CdZnSe₂ (cadmium zinc selenide) [P3m1], (11-20) surface plane, 8.4 Å thick layer by DFT (PBEsol) → calculated E_gap 1.65 eV [observed: bulk CdZnSe2 (alloy, F-43m): band gap = 2.1 eV (experimental value quoted from Adachi's 2009 compilation)]
Pt2GeSi [Pmc21], (010) surface, 17.9 Å film by DFT (PBE) → calculated E_gap 0.00 eV
KNaI₂ (potassium sodium iodide) [R-3m], (11-20) surface plane, 9.4 Å thick layer by DFT (PBEsol) → calculated E_gap 3.45 eV
B1 lead(II) selenide, (001) surface plane, 15.5 Å thick layer by DFT (r2SCAN) → calculated E_gap 1.01 eV [observed: bulk PbSe (halite, Fm-3m): band gap = 0.26 eV (298 K)]
K₄ZnP₂ (potassium zinc phosphide) [R-3m], (11-20) surface plane, 5.7 Å thick layer by hybrid DFT (HSE06) → calculated E_gap 0.98 eV
TaSSe [P2₁/m], free-standing 2D crystal, thickness of 2 layers by r2SCAN+D3(BJ) → calculated E_gap 0.00 eV [observed: bulk TaSSe (1T, P-3m1): band gap = 0 eV (a metal, no gap)]
InGaSe₂ (indium gallium selenide) [R3m] by PBE+D3(BJ) → calculated E_gap 0.36 eV
AuNiSn [I4/mmm] by DFT (LDA) → calculated E_gap 0.00 eV
Y₂C₂IBr, free-standing 2D crystal by revPBE → calculated E_gap 0.00 eV
InGaPAs [Cm] by HSEsol → calculated E_gap 0.62 eV
Hf3ZrS5Se3 [Pm] by r2SCAN+D3(BJ) → calculated E_gap 0.93 eV
sphalerite-type cadmium telluride, (110) surface plane, 9.3 Å thick layer by hybrid DFT (HSE06) → calculated E_gap 2.27 eV [observed: bulk CdTe (sphalerite, F-43m): band gap = 1.5 eV (at Γ)]